DFT results

When NbTiC (space group P-3m1) (ordered P-3m1 structure with 12% unlike-atom pairs) is calculated with DFT (r2SCAN), the formation energy is -0.68 eV per atom.
When GaB4NP4 (space group R3m) is calculated with DFT (LDA) (remark: doubtful: it includes the strain energy of another functional's geometry), the formation energy is -0.17 eV per atom.
We ran AM05 on In7Pd3 (space group Im-3m) (remark: doubtful: it includes the strain energy of another functional's geometry) and found that its formation energy is -0.37 eV per atom. In experiments on it, the formation enthalpy is -430 kJ/mol, or -0.4457 eV/atom (300 K, high-temperature direct drop calorimetry).
We ran vdW-DF-cx on MgSc2SiSe6 (space group R-3) (remark: doubtful: it includes the strain energy of another functional's geometry) and found that its formation energy is -1.19 eV per atom.
We ran PET-OMat-S+D3(BJ) (machine-learned potential) on PbLa2I2 (space group R-3m) and found that its formation energy is -1.30 eV per atom.
When hashemite (barium chromate) is calculated with DFT (PBEsol), the formation energy is -2.50 eV per atom. Measurements on BaCrO4 (Pnma) find a formation enthalpy of -1446 kJ/mol, or -2.498 eV per atom.
When Sn5S3Te2 (space group Immm) is calculated with DFT (LDA), the formation energy is -0.35 eV per atom.
We ran hybrid DFT (HSE06) on FeLaSrBaO6 (space group F-43m) (remark: not the ground state; doubtful: it includes the strain energy of another functional's geometry) and found that its formation energy is -2.39 eV per atom.
When ZnMo2C (space group R3m) is calculated with RPA@r2SCAN, the formation energy is -0.04 eV per atom.
When Mo3Ta5 (space group P4/mmm) is calculated with BEEF-vdW (remark: doubtful: it includes the strain energy of another functional's geometry), the formation energy is -0.16 eV per atom.
When RhMnZrGe (space group F-43m) is calculated with DFT (PBEsol), the formation energy is -0.50 eV per atom.
We ran DFT (LDA) on NaKRbSb (space group P-6m2) and found that its formation energy is -0.46 eV per atom.
When Cu4Ag3Rh (space group Pmm2) is calculated with PET-OMat-S (machine-learned potential), the formation energy is 0.12 eV per atom.
We ran PET-OMat-S (machine-learned potential) on AlNi4Nb (space group F-43m) and found that its formation energy is -0.32 eV per atom.
We ran DFT (PBEsol) on Pb5GaMn6Zr (space group P-6m2) (remark: not the ground state) and found that its formation energy is 0.22 eV per atom.
We ran DFT (r2SCAN) on HgCd3Te4 (space group Pmm2) and found that its formation energy is -0.47 eV per atom.
When Ge2Zn2S3Te (space group Cm) is calculated with DFT (PBEsol), the formation energy is -0.33 eV per atom.
When zinc-blende InSb (space group F-43m) is calculated with DFT (r2SCAN), the formation energy is -0.24 eV per atom. Experiment gives it a formation enthalpy of -30.5 kJ/mol.
When Hf2NbVN4 (space group P-1) (P-1 order with 80% unlike pairs) is calculated with DFT (r2SCAN), the formation energy is -1.56 eV per atom.
When AsTe2 (space group C2/m) is calculated with DFT (r2SCAN), the formation energy is 0.06 eV per atom.
When CoRuNi2 (space group Pmm2) (Pmm2 order) is calculated with DFT (PBEsol), the formation energy is 0.10 eV per atom.
We ran DFT (r2SCAN) on B5P2AsSb2 (space group R3m) and found that its formation energy is 0.05 eV per atom.
We ran PBEsol+D3 on CdAsP (space group I212121) (remark: doubtful: it includes the strain energy of another functional's geometry) and found that its formation energy is -0.05 eV per atom.
When LiAgAl2Sn2Se8 (space group Imm2) is calculated with hybrid DFT (HSE06), the formation energy is -0.71 eV per atom.